DFT results

At the r²SCANh level, N-phase sodium niobium oxide shows a volume of 11.9 Å³ per atom. Experimentally, NaNbO3 (R3c) has a volume of 11.93 Å³/atom (84 K, diffraction).